Calculations on BaCu₂Ga₂Y (P3̄m1, #164) with DFT (PBEsol) yield a volume per atom of 22.2 Å³/atom.
With DFT (PBEsol), we obtain for rocksalt rubidium fluoride (Fm3̄m, #225) (-1% uniaxial strain parallel to [110]) a volume per atom of 21.9 Å³/atom. Measurements on unstrained RbF (Fm-3m) find a volume of 22.43 Å³/atom (diffraction).
With HSE06+D3, we obtain for Au₂CaGeS₂Se₂ (C2, #5) (-2.4% biaxial strain parallel to (100)) a volume per atom of 24.7 Å³/atom.
Calculations on CoHf₆Se₂ (P6̄2m, #189) with DFT (r2SCAN) yield a volume per atom of 18.6 Å³/atom.
Calculations on GeSn₃Te₄ (P2/c, #13) (+1.5% uniaxial strain parallel to [001]) with DFT (r2SCAN) yield a volume per atom of 31.6 Å³/atom.
Calculations on K2NiF4-type La₂NiO₄ with DFT (PBEsol) (remark: not the ground state; doubtful) yield a volume per atom of 12.9 Å³/atom. In the lab, it shows a volume of 13.61 Å³/atom (diffraction).
Calculations on Mg₃BN₃ (magnesium boron nitride) (P4/mmm, #123) with DFT (r2SCAN) yield a volume per atom of 10.6 Å³/atom. In experiments on Mg3BN3 (P63/mmc), the volume is 12.46 Å³/atom (diffraction).
With SOGGA, we obtain for Cd₂O₈STe (P4̄m2, #115) (pressurized to 0.5 GPa) (remark: doubtful: the cell may not be fully relaxed) a volume per atom of 26.6 Å³/atom.